VCo3Si5 (I-4m2), neutral interstitial oxygen atom (O_i), 36 atoms/cell / r²SCAN / largest shift of a host atom: 0.404 Å
FeGa4Al (I4/mcm) / OFR2 / density of states within about 0.4 eV of the Fermi level: 0.506 states/eV per atom / spin polarisation near the Fermi level: -29.27 % / largest spin moment on one atom: 1.088 μB
Na2UO3 (C2/m), (010) facet, 10.2 Å thick film / HISS / electron affinity: 1.3 eV
YRu2Ge2 (I4/mmm) / PET-OMat-S (machine-learned potential) / formation energy: -0.6 eV per atom
IrRhIn2 (P4/mmm) / r2SCAN+SOC / density of states within about 0.4 eV of the Fermi level: 0.411 states/eV per atom
HfPd9Bi2 (P4/mmm), neutral interstitial hafnium (Hf_i), 24 atoms/cell / HSE / density of states within about 0.4 eV of the Fermi level: 0.373 states/eV per atom
Al2V2O7 (C2/c), neutral vacancy on the oxygen sublattice (v_O) (site 3 of 4), 44 atoms/cell / r2SCAN50 / calculated widest gap near the Fermi level: 3.871 eV / calculated gap between filled and empty levels: 3.871 eV / net spin moment of the cell: 10 μB / largest spin moment on one atom: 1.545 μB
ScRhPt2 (C2/m) / r2SCAN+SOC / density of states within about 0.4 eV of the Fermi level: 0.738 states/eV per atom
scheelite-type CaWO4 / TASK / calculated widest gap near the Fermi level: 5.253 eV / calculated gap between filled and empty levels: 5.253 eV
La3AgSnS7 (P63), Cl substituting for S (site 2 of 3), 1 in 14 / HSE / calculated widest gap near the Fermi level: 1.184 eV / calculated gap between filled and empty levels: 0.969 eV / net spin moment of the cell: 1 μB / largest spin moment on one atom: 0.205 μB
ZrNb2CrC4 (R3m), (11-20) facet, 4.7 Å thick film / GGA-PBEsol / mean distance to the nearest neighbour: 2.046 Å / distance between the film's outermost nuclei: 3.358 Å / shortest distance between two atoms: 1.805 Å
AgCu9 (P4/m), (110) facet, 12.2 Å thick film / HSE (remark: doubtful) / density of states within about 0.2 eV of the Fermi level: 0.220 states/eV per atom
ZnTiO3 (Cmc21), (010) surface, 20.5 Å film / HISS / electron affinity: 3.0 eV
SrAgSi (P63/mmc), substitutional potassium on the strontium site (KSr), substitution level 1/8 / GGA-PBEsol / substitution energy: 1.9 eV
PtPd2Ag6 (C2/m) / EAM (force field) / volume: 16 Å³ per atom
chalcopyrite CuBSe2 (I-42d), Pd substituting for Cu, 25% Pd / HSE (remark: doubtful) / calculated widest gap near the Fermi level: 0.817 eV
In3GaAs2P2 (Pmm2) / HSE / calculated band gap: 0.9 eV
Ba2LaTaO6 (R-3), substitutional antimony on the tantalum site (SbTa), substitution level 1/4 / GGA-PBEsol (remark: doubtful: two programs disagree under PBEsol) / substitution energy: 4.8 eV
HgSnSe (P3m1), (11-20) facet, 8.3 Å thick film / TASK / electron affinity: 2.8 eV
SrCaCu2P2 (P-3m1), (11-20) facet, 6.0 Å thick film / r²SCAN / calculated band gap: 0.7 eV
BaSrCaPbSe4 (P2/m) / HLE17 (remark: doubtful) / hole mass (harmonic mean over directions): 0.649 m_e
wolframite InTaO4 (P2/c), substitutional iridium on the tantalum site (IrTa), substitution level 1/4 / PET-OMat-S+D3(BJ) (machine-learned potential) / substitution energy: 8.7 eV
MgMo4Ir5 (P4/mmm), (110) facet, 7.8 Å thick film / DFT-LDA (remark: doubtful) / density of states within about 0.2 eV of the Fermi level: 0.913 states/eV per atom
GaAl2N3 (I-4m2), (100) facet, 9.4 Å thick film / HSE / calculated smallest direct gap: 3.696 eV; vs expt.: GaAl2N3 (alloy, P63mc): band gap 4.87 eV (film, optical transmittance and reflectance)